DFT results

Mo₄AuGeC₂ [P6̄m2], -2.4% uniaxial strain along [11-20]
functional: PET-OMAD-S (machine-learned potential)
atomic volume: 13.2 A^3/atom

SrWF₆ [R3̄m]
functional: PBEsol
atomic volume: 13.5 A^3/atom

double perovskite Ba₂InNbO₆
functional: r²SCAN
atomic volume: 14.4 A^3/atom

Ca3Al3Sn2TaO14 [P321]
functional: r²SCAN
atomic volume: 12.8 A^3/atom

Al₇AsSb₆ [I4̄m2]
functional: r²SCAN
atomic volume: 28.5 A^3/atom

ScCoC₂ [Amm2]
functional: PBEsol
atomic volume: 10.2 A^3/atom

Ni3Sb [P63/mmc]
functional: PBEsol
atomic volume: 12.4 A^3/atom
expt.: Ni3Sb (Pmmn): volume 13.02 Å³/atom (diffraction)

Na2GaH5 [P4/mmm]
functional: PBEsol
atomic volume: 12.1 A^3/atom

Nb2TiSiC4 [P3m1]
functional: MACE-MPA-0 (machine-learned potential)
atomic volume: 13.0 A^3/atom

HgSbTe2 [Amm2]
functional: LDA
atomic volume: 28.5 A^3/atom

C₂MgN₂Se₂ [P2₁/c]
functional: r2SCAN+D3(BJ)-ATM
atomic volume: 19.6 A^3/atom

CaAu5Si2 [Immm]
functional: MACE-MPA-0 (machine-learned potential)
atomic volume: 19.5 A^3/atom

PuB2C [R-3m], +1.5% biaxial strain in the (10-10) plane
functional: PBEsol
atomic volume: 11.1 A^3/atom

C₁₆H₆N₄O₄ [P2₁], at 3 GPa
functional: PET-OMAD-S+D3(BJ) (machine-learned potential)
atomic volume: 9.0 A^3/atom
expt.: C16H6N4O4 (P21) at ambient pressure: volume 10.83 Å³/atom (100 K, diffraction)

LiNbS₃ [Amm2]
functional: PET-OMAD-S (machine-learned potential)
atomic volume: 22.7 A^3/atom

CS2 [P42/mnm], at 2 GPa
functional: LDA
atomic volume: 19.8 A^3/atom

La2Pt5Si2 [P4/mmm]
functional: optB86b-vdW+U
atomic volume: 18.6 A^3/atom

rock-salt BaO [Fm-3m]
functional: HSE06
atomic volume: 21.1 A^3/atom

Au₃Pd₇ [C2/m]
functional: HSE06
atomic volume: 15.7 A^3/atom

SrCuMnGe₂ [I4̄m2], +2% uniaxial strain along [001]
functional: r²SCAN
atomic volume: 19.6 A^3/atom

Ti₂VPtN [P4/mmm], -0.5% biaxial strain in the (110) plane
functional: r²SCAN
atomic volume: 13.0 A^3/atom

CdMgZn₃O₅ [P1], -2.4% uniaxial strain along [010]
functional: HSE06
atomic volume: 12.7 A^3/atom

Ta₃Zr₂CN₄ [P3m1]
functional: r²SCAN
atomic volume: 11.5 A^3/atom

Pb2Cr3As2O2 [I-4m2]
functional: HSE06
atomic volume: 17.4 A^3/atom

MgTiNi₄ [F4̄3m]
functional: PBEsol
atomic volume: 12.3 A^3/atom

Cd5SSeTe3 [R3m], +4.5% biaxial strain in the (0001) plane
functional: r²SCAN
atomic volume: 33.6 A^3/atom

L12 FePd₃ [Pm3̄m], spins alternating (111) planes
functional: PBEsol
atomic volume: 14.0 A^3/atom

SrTaNO₂ [Ima2]
functional: PBEsol
atomic volume: 13.0 A^3/atom

Sr₃Zn₆Ga₃PbGe₂ [Fmm2]
functional: PBEsol
atomic volume: 20.6 A^3/atom

Hf₃Sn₂O₁₀ [R3̄m]
functional: r²SCAN
atomic volume: 10.8 A^3/atom

C₂N₂S₂Se [Pnma], at 0.5 GPa
functional: r2SCAN+D3(BJ)
atomic volume: 18.5 A^3/atom
expt.: C2N2S2Se (Pnma) at ambient pressure: volume 20.37 Å³/atom (diffraction)

K₂BaIrO₄ [I4̄m2], -2% biaxial strain in the (001) plane
functional: PBEsol
atomic volume: 16.8 A^3/atom